We ran LDA on the chalcopyrite As2MgSn (110) surface (t_film = 8.7 Å) and found that its calculated lowest direct bandgap is 0.967 eV.
When monoclinic MoS4W in No. 12 is calculated with HSE06@PBE, the calculated lowest direct bandgap is 2.077 eV. Experimentally, Mo0.5W0.5S2 (alloy, 2H, P63/mmc) has a smallest direct gap of 1.94 eV (80 K, reflectance spectroscopy).
When the (11-20) surface of Ge2SiC in P3m1 (3.5 Å film) is calculated with GGA-PBEsol, the calculated lowest direct bandgap is 0.460 eV.
We ran HSE on a (010)-oriented film of CO4Si (ca. 8 Å thick, in the ordered crystal's own setting, outermost O sites occupied by Te) and found that its calculated lowest direct bandgap is 2.835 eV.
We ran PBE0@PBE on trigonal AlGa3N4 in No. 156 and found that its calculated lowest direct bandgap is 4.337 eV. As measured, AlGa3N4 (alloy, P63mc) has a band gap of 3.95 eV (film, 106 nm, 300 K, spectroscopic ellipsometry).
We ran LDA on an atomically thin sheet of 1T-Se2Sn in No. 164 (3-layer stack) and found that its calculated lowest direct bandgap is 0.780 eV. As measured, bulk Se2Sn (CdI2 type, P-3m1) has a smallest direct gap of 1.97 eV (single crystal, 77 K, allowed direct transitions, optical absorption edge).
We ran PBE0@PBE on the tetragonal Si2Sn (100) surface in No. 119 (H-capped slab of thickness 8.2 Å) and found that its calculated lowest direct bandgap is 2.107 eV.
When the (11-20) surface of GaAlNAs in P3m1 (7.1 Å film) is calculated with GGA-PBEsol, the calculated lowest direct bandgap is 0.851 eV.